First-principles data

Within GGA-PBEsol, NiRu (space group No. 123) is found to have a calculated bandgap of 0.00 eV. Measurements on CuGaO2 (Pna21) find a band gap of 1.47 eV (powder, diffuse reflectance absorption edge). Within HSEsol, CuGaO<sub>2</sub> (space group No. 160) is found to have a calculated bandgap of 0.00 eV. α-TiNBr (space group No. 59) (-4.5% uniaxial strain along [001], other dimensions held) was studied in HSE06, where its calculated bandgap equals 1.57 eV. HfNb3N4 (space group P-6m2) was studied in GGA-PBEsol, where its calculated bandgap equals 0.00 eV. Within LDA, cubic CaHfO<sub>3</sub> (at 9 GPa) is found to have a calculated bandgap of 3.53 eV. BaPbTiSnO6 (space group F-43m) (+1.2% uniaxial strain along [001]) was studied in mBJ, where its calculated bandgap equals 3.09 eV. Within GGA-PBE, Y<sub>2</sub>HfSiO<sub>7</sub> (space group No. 8) (+0.5% uniaxial strain along [001]) is found to have a calculated bandgap of 4.91 eV. Within r²SCAN, TaWSe<sub>8</sub> (space group No. 89) is found to have a calculated bandgap of 0.00 eV. Within GGA-PBEsol, Sc<sub>3</sub>In<sub>2</sub>N<sub>5</sub> (space group No. 166) (at 8 GPa) is found to have a calculated bandgap of 1.11 eV. TiPtSi<sub>2</sub> (space group No. 31) (on the lattice of HfPtSi2) was studied in GGA-PBEsol, where its calculated bandgap equals 0.00 eV. Measurements on unstrained GaAs0.5Sb0.5 (alloy, F-43m) find a band gap of 0.81 eV. Within RPBE+SOC, CuAu-I-type Ga<sub>2</sub>SbAs (+1% biaxial strain in the (001) plane, other dimensions held) is found to have a calculated bandgap of 0.00 eV. Measurements on unstrained BaTiO3 (P4mm) find a band gap of 3.2 eV. Within GGA-PBE, tetragonal BaTiO<sub>3</sub> (space group No. 99) (-1.2% uniaxial strain along [110]) is found to have a calculated bandgap of 1.86 eV. Within HSE06@PBE, Ba<sub>3</sub>ZrHf<sub>2</sub>O<sub>9</sub> (space group No. 123) (+3% uniaxial strain along [001], other dimensions held) is found to have a calculated bandgap of 5.14 eV. Measurements on Cs2PbSnI6 (alloy, Pnma) find a band gap of 1.35 eV (film, optical absorption onset). Cs2PbSnI6 (space group P4/m) was studied in mBJ, where its calculated bandgap equals 1.22 eV. Within revTPSS, ZrWO<sub>2</sub> (space group No. 174) is found to have a calculated bandgap of 0.00 eV. SrMg<sub>2</sub>N<sub>2</sub> (space group No. 164) (-3.6% biaxial strain in the (0001) plane, other dimensions held) was studied in GW (G₀W₀@PBE), where its calculated bandgap equals 2.90 eV. InNa<sub>7</sub>O<sub>4</sub> (space group No. 65) was studied in GGA-PBE, where its calculated bandgap equals 0.00 eV. RbCdF3 (space group Pm-3m) (on the lattice of CsCdF3) was studied in HSE06, where its calculated bandgap equals 5.10 eV. In the lab, LiGaSe2 (Pna21) shows a band gap of 3.34 eV (single crystal, 298 K). Within HSE06@PBE, LiGaSe<sub>2</sub> (space group No. 40) is found to have a calculated bandgap of 1.21 eV. MoSi<sub>2</sub>C<sub>3</sub> (space group No. 44) (-2.25% uniaxial strain along [100], other dimensions held) was studied in GGA-PBE, where its calculated bandgap equals 0.00 eV. MgCdAl4O8 (space group F-43m) was studied in r²SCAN, where its calculated bandgap equals 4.33 eV. La<sub>2</sub>RuGaO<sub>6</sub> (space group No. 123) was studied in GGA-PBEsol, where its calculated bandgap equals 0.00 eV. Measurements on HfTiO4 (orthorhombic, Pbcn) find an optical gap of 3.42 eV (film, annealed, indirect allowed transition, XPS Hf:Ti 0.38:0.62, optical absorption). Within GGA-PBEsol, HfTiO4 (space group P21212) is found to have a calculated bandgap of 2.61 eV. BaSrZr2O6 (space group P4/mmm) (at 12 GPa) was studied in GW (G₀W₀@PBE), where its calculated bandgap equals 4.88 eV.